Calculated properties

Li<sub>4</sub>IrO<sub>4</sub> [Cm]
functional: DFT-r2SCAN
remark: the magnetic order is undecided
maximum local magnetic moment: 0.06 μB
μ<sub>0M</sub>: 0.02 T
absolute value of the spin polarization at E<sub>F</sub>: 7 %
energy of the lowest non-ferromagnetic order relative to the ferromagnetic state: 1 meV per magnetic atom

LaMn<sub>7</sub>O<sub>12</sub> [Im-3]
functional: DFT-r2SCAN
maximum local magnetic moment: 3.41 μB
μ<sub>0M</sub>: 1.57 T
absolute value of the spin polarization at E<sub>F</sub>: 100 %
energy of the lowest non-ferromagnetic order relative to the ferromagnetic state: 6 meV per magnetic atom
experimental value: LaMn7O12 (C2/m): net moment = 0.2 μB/atom (a remanent moment, at a low temperature, by magnetisation measurements, on a polycrystal); LaMn7O12 (monoclinic quadruple perovskite I2/m, C2/m): ordered moment = 3.86 μB (for Mn, 1.5 K, neutron powder diffraction)

Np<sub>2</sub>Ru<sub>2</sub>Sn [P4/mbm]
functional: DFT-PBE
maximum local magnetic moment: 2.94 μB
μ<sub>0M</sub>: 0.66 T
absolute value of the spin polarization at E<sub>F</sub>: 75 %
energy of the lowest non-ferromagnetic order relative to the ferromagnetic state: 15 meV per magnetic atom

CrO<sub>3</sub> [P-1]
functional: r2SCAN+U+rVV10
maximum local magnetic moment: 0.79 μB
μ<sub>0M</sub>: 0.00 T
energy of the lowest non-ferromagnetic order relative to the ferromagnetic state: -14 meV per magnetic atom

CaAlPO [P4/nmm]
functional: DFT-r2SCAN
remark: the magnetic order is undecided
maximum local magnetic moment: 0.13 μB
μ<sub>0M</sub>: 0.02 T
absolute value of the spin polarization at E<sub>F</sub>: 80 %
energy of the lowest non-ferromagnetic order relative to the ferromagnetic state: 4 meV per magnetic atom

Ca<sub>2</sub>MnGe<sub>2</sub> [Cmcm]
functional: DFT-r2SCAN
maximum local magnetic moment: 3.90 μB
μ<sub>0M</sub>: 0.00 T
absolute value of the spin polarization at E<sub>F</sub>: 0.0 %
energy of the lowest non-ferromagnetic order relative to the ferromagnetic state: -291 meV per magnetic atom

KCoO<sub>2</sub> [P3<sub>2</sub>21]
functional: r2SCAN+U
maximum local magnetic moment: 2.67 μB
μ<sub>0M</sub>: 0.00 T
energy of the lowest non-ferromagnetic order relative to the ferromagnetic state: -255 meV per magnetic atom

ScZrF<sub>6</sub> [Fm-3m]
functional: DFT-PBE
maximum local magnetic moment: 0.30 μB
μ<sub>0M</sub>: 0.08 T
absolute value of the spin polarization at E<sub>F</sub>: 98 %
energy of the lowest non-ferromagnetic order relative to the ferromagnetic state: 14 meV per magnetic atom

TiCu<sub>4</sub>Be [P-6m2]
functional: DFT-r2SCAN
maximum local magnetic moment: 0.30 μB
μ<sub>0M</sub>: 0.00 T
absolute value of the spin polarization at E<sub>F</sub>: 0.0 %
energy of the lowest non-ferromagnetic order relative to the ferromagnetic state: -1 meV per magnetic atom

MgMn<sub>2</sub>N<sub>2</sub> [C2/m]
functional: DFT-r2SCAN
maximum local magnetic moment: 2.94 μB
μ<sub>0M</sub>: 0.00 T
absolute value of the spin polarization at E<sub>F</sub>: 0.0 %
energy of the lowest non-ferromagnetic order relative to the ferromagnetic state: -423 meV per magnetic atom

EuB<sub>2</sub>O<sub>4</sub> [Aea2]
functional: DFT-r2SCAN
remark: the magnetic order is undecided
maximum local magnetic moment: 6.76 μB
μ<sub>0M</sub>: 0.96 T
energy of the lowest non-ferromagnetic order relative to the ferromagnetic state: 0.0 meV per magnetic atom

Ba2Sr3Cl9 [C2]
functional: DFT-r2SCAN
maximum local magnetic moment: 0.05 μB

Co<sub>3</sub>TeO<sub>6</sub> [C2/c]
functional: r2SCAN+U
maximum local magnetic moment: 2.61 μB
μ<sub>0M</sub>: 0.00 T
energy of the lowest non-ferromagnetic order relative to the ferromagnetic state: -10 meV per magnetic atom
experimental value: Co3TeO6 (R3): ordered moment = 2.87 μB (for Co, 1.5 K, neutron powder diffraction)

LiLa<sub>2</sub>NiO<sub>6</sub> [R-3]
functional: DFT-r2SCAN
maximum local magnetic moment: 0.15 μB
μ<sub>0M</sub>: 0.11 T
absolute value of the spin polarization at E<sub>F</sub>: 98 %
energy of the lowest non-ferromagnetic order relative to the ferromagnetic state: 7 meV per magnetic atom

MnO(OH) [C2/m]
functional: DFT-r2SCAN
maximum local magnetic moment: 3.25 μB
μ<sub>0M</sub>: 0.00 T
energy of the lowest non-ferromagnetic order relative to the ferromagnetic state: -60.9 meV per magnetic atom

GdInSe<sub>2</sub> [R-3m]
functional: r2SCAN+rVV10
maximum local magnetic moment: 7.00 μB
μ<sub>0M</sub>: 0.00 T
energy of the lowest non-ferromagnetic order relative to the ferromagnetic state: -3 meV per magnetic atom

FeSb2 [Pnnm]
functional: DFT-r2SCAN
maximum local magnetic moment: 2.03 μB
μ<sub>0M</sub>: 0.00 T
absolute value of the spin polarization at E<sub>F</sub>: 0.0 %

Li<sub>2</sub>NiPtO<sub>4</sub> [P2/m]
functional: r2SCAN+U
maximum local magnetic moment: 1.68 μB
μ<sub>0M</sub>: 0.00 T
energy of the lowest non-ferromagnetic order relative to the ferromagnetic state: -3 meV per magnetic atom

U<sub>4</sub>CPS<sub>2</sub> [R-3m]
functional: DFT-HSE06
maximum local magnetic moment: 2.29 μB
μ<sub>0M</sub>: 0.07 T
energy of the lowest non-ferromagnetic order relative to the ferromagnetic state: -20 meV per magnetic atom

Na5PuO6 [C2/m]
functional: DFT-r2SCAN
remark: the magnetic order is undecided
maximum local magnetic moment: 1.18 μB
μ<sub>0M</sub>: 0.08 T
energy of the lowest non-ferromagnetic order relative to the ferromagnetic state: 0.0 meV per magnetic atom

Mn<sub>3</sub>V<sub>2</sub>WO<sub>9</sub> [P6<sub>3</sub>cm]
functional: DFT-r2SCAN
remark: the magnetic order is undecided
maximum local magnetic moment: 4.01 μB
μ<sub>0M</sub>: 0.00 T

Li2MnF6 [P6222]
functional: DFT-r2SCAN
remark: the magnetic order is undecided
maximum local magnetic moment: 2.42 μB
μ<sub>0M</sub>: 0.16 T

RbV<sub>2</sub>Se<sub>2</sub>F [P4/mmm]
functional: DFT-r2SCAN
maximum local magnetic moment: 2.06 μB
μ<sub>0M</sub>: 0.00 T
energy of the lowest non-ferromagnetic order relative to the ferromagnetic state: -339 meV per magnetic atom

Mg<sub>3</sub>IrO<sub>6</sub> [R-3]
functional: DFT-r2SCAN
maximum local magnetic moment: 1.18 μB
μ<sub>0M</sub>: 0.00 T
energy of the lowest non-ferromagnetic order relative to the ferromagnetic state: -60 meV per magnetic atom

Mn<sub>4</sub>SnTe<sub>2</sub> [P4/nmm]
functional: r2SCAN+rVV10
maximum local magnetic moment: 4.22 μB
μ<sub>0M</sub>: 0.00 T
energy of the lowest non-ferromagnetic order relative to the ferromagnetic state: -275 meV per magnetic atom

Zr<sub>3</sub>Co<sub>4</sub>Sn [R-3m]
functional: DFT-r2SCAN
maximum local magnetic moment: 1.49 μB
μ<sub>0M</sub>: 0.36 T
absolute value of the spin polarization at E<sub>F</sub>: 100 %
energy of the lowest non-ferromagnetic order relative to the ferromagnetic state: 108 meV per magnetic atom

FeOs2O6 [P42/mnm]
functional: r2SCAN+U
maximum local magnetic moment: 3.88 μB
μ<sub>0M</sub>: 0.00 T
absolute value of the spin polarization at E<sub>F</sub>: 0.0 %
energy of the lowest non-ferromagnetic order relative to the ferromagnetic state: -65 meV per magnetic atom

Cr5CoB4 [P4/m]
functional: DFT-PBE
maximum local magnetic moment: 0.79 μB
μ<sub>0M</sub>: 0.17 T
absolute value of the spin polarization at E<sub>F</sub>: 3 %
energy of the lowest non-ferromagnetic order relative to the ferromagnetic state: 0.0 meV per magnetic atom

Sm<sub>4</sub>Fe<sub>3</sub>TiO<sub>12</sub> [P-1]
functional: r2SCAN+U
remark: 4f moments left out
maximum local magnetic moment: 3.96 μB
μ<sub>0M</sub>: 0.20 T
energy of the lowest non-ferromagnetic order relative to the ferromagnetic state: -129 meV per magnetic atom

Pb<sub>2</sub>VTcO<sub>6</sub> [Cc]
functional: r2SCAN+U
maximum local magnetic moment: 1.51 μB
μ<sub>0M</sub>: 0.26 T
absolute value of the spin polarization at E<sub>F</sub>: 44 %
energy of the lowest non-ferromagnetic order relative to the ferromagnetic state: 2 meV per magnetic atom

Li<sub>3</sub>CrSb<sub>2</sub> [I-42d]
functional: DFT-PBE
maximum local magnetic moment: 3.16 μB
μ<sub>0M</sub>: 0.26 T
absolute value of the spin polarization at E<sub>F</sub>: 100 %
energy of the lowest non-ferromagnetic order relative to the ferromagnetic state: 87 meV per magnetic atom

double perovskite Ca<sub>2</sub>CrOsO<sub>6</sub>
functional: r2SCAN+U
maximum local magnetic moment: 2.30 μB
μ<sub>0M</sub>: 0.00 T
energy of the lowest non-ferromagnetic order relative to the ferromagnetic state: -144 meV per magnetic atom